Calculated properties

[DFT (PBEsol)] H1 Se2 Y1 in R3m, No. 160: lowest zone-centre optic mode frequency (negative when imaginary) = -1003 1/cm
[PET-MAD-S 1.6 (machine-learned potential)] Ag1 La5 S8 in F-43m, No. 216: lowest zone-centre optic mode frequency (negative when imaginary) = 30.31 1/cm
[HSE06 hybrid DFT] Ag1 Li1 Se6 Sr2 Y2 in Amm2, No. 38: calculated lowest direct band-gap energy E_dir = 2.511 eV
[HISS] Ag1 C1 La2 in R-3m, No. 166, using the Y2AgC cell parameters: calculated Eg = 0.00 eV
[r²SCAN+rVV10] In1 Ir2 Y2 in Immm, No. 71: enthalpy of formation = -0.84 eV per atom
[HSE06 hybrid DFT] Mg3ZnO4 in Pm: V/N = 11.9 Å³/atom
[r2SCAN meta-GGA] Ag1 Cu1 Mg1 S2 in Pccm, No. 49, at 1.5 GPa (remark: without LO-TO splitting): maximum zone-center phonon frequency (no LO-TO splitting) = 393 1/cm
[DFT (PBEsol)] barium zirconate in P63/mmc, No. 194: V/N = 15.2 Å³/atom; vs experimental value: BaZrO3 (Pm-3m): volume 14.73 Å³/atom (diffraction)
[r²SCAN+D3(BJ)] Al1 Cl1 S1 in P3m1, No. 156, under uniaxial strain of +1% in the [1-100] direction: calculated Eg = 4.17 eV
[DFT (PBEsol)] Ag3 Au3 Hf2 Zn3 Zr1 in Imm2, No. 44: enthalpy of formation = -0.30 eV per atom
[r²SCAN+D3(BJ)] Bi1 Se3 Si1 in P-31m, No. 162: enthalpy of formation = -0.48 eV per atom
[r2SCAN meta-GGA] Mo2 N3 Ta1 in R32, No. 155: resistivity ρ at 300 K = 33.1 μΩ cm
[DFT (PBEsol)] Pb2SeTe in Pmm2, +1.6% uniaxial strain along [010]: lowest zone-centre optic mode frequency (negative when imaginary) = -44.84 1/cm
[PET-OMat-S (machine-learned potential)] Ge2 Nb1 Ta1 Zr2 in Immm, No. 71: bulk elastic modulus = 147 GPa
[DFT (PBEsol)] Cd1 Se1 Te1 Zn1 in R3m, No. 160 (remark: without LO-TO splitting): maximum zone-center phonon frequency (no LO-TO splitting) = 183 1/cm
[HSE06 hybrid DFT] PdSn2 in Fm-3m, +3% uniaxial strain along [001]: Fermi-surface average of vF = 11.30 10⁵ m/s